Simulation summary

When Be<sub>3</sub>ZnS<sub>2</sub>Se<sub>2</sub> [R3m] is calculated with r2SCAN, the cell length a is 3.636 Å, the unit-cell edge length c is 35.89 Å, the density ρ is 3.812 g/cm^3, the avg. NN distance r<sub>NN</sub> is 2.174 Å, the minimum distance from Be to its nearest neighbors is 2.097 Å and the longest Be bond length in the first coordination shell is 2.234 Å. When LT-zirconium(IV) molybdate (-0.8% biaxial strain parallel to (001)) is calculated with r2SCAN, the cell length a is 5.861 Å, the b is 7.282 Å, the unit-cell edge length c is 9.249 Å, the density ρ is 3.459 g/cm^3, the avg. NN distance r<sub>NN</sub> is 1.782 Å and the minimum distance from O to its nearest neighbors is 1.692 Å. Experiment gives ZrMo2O8 (Pmn21) a = 5.88, b = 7.316, c = 9.139 Å (295 K, time-of-flight neutron powder diffraction, on the paper's own axes). Experiment gives unstrained ZrMo2O8 (monoclinic, C2/c) a density of 4.771 g/cm³ (powder, X-ray density, X-ray diffraction). When Ag<sub>3</sub>TiF<sub>7</sub> [R3m] is calculated with r2SCAN, the cell length a is 7.197 Å, the unit-cell edge length c is 9.721 Å, the density ρ is 5.763 g/cm^3, the avg. NN distance r<sub>NN</sub> is 2.060 Å, the minimum distance from F to its nearest neighbors is 1.915 Å and the longest F bond length in the first coordination shell is 1.979 Å. We ran r2SCAN on IrAgTe<sub>4</sub> [P2/m] (at a pressure of 1 GPa) and found that its cell length a is 5.269 Å, its b is 4.069 Å, its unit-cell edge length c is 7.455 Å, its density ρ is 8.424 g/cm^3, its avg. NN distance r<sub>NN</sub> is 2.675 Å and its avg. NN distance at the Ir site (6 neighbors) is 2.668 Å.